## WAl5 [P6322], Cu substituting for W, 1 in 6
HSE12s results
near-Fermi-level density of states (DOS, window half-width ≈ 0.4 eV): 0.232 states/eV per atom

## Ni (nickel)
LDA results
near-Fermi-level density of states (DOS, window half-width ≈ 0.4 eV): 1.600 states/eV per atom
spin polarization near E_F: -59.12 %
largest single-site spin moment (m_max): 0.605 Bohr magnetons
observed: ordered moment 0.62 μB (for Ni, neutron scattering)

## V5Ru6Si [Cmmm]
optB86b-vdW results
near-Fermi-level density of states (DOS, window half-width ≈ 0.4 eV): 1.078 states/eV per atom

## Pb4 Se1 Te3 [No. 47], Sb substitutional on Pb (Sb(Pb)) (site 2 of 3), 1-in-16 replacement
r2SCAN+SOC results
remark: doubtful: it includes the strain energy of another functional's geometry
substitutional energy: 0.9 eV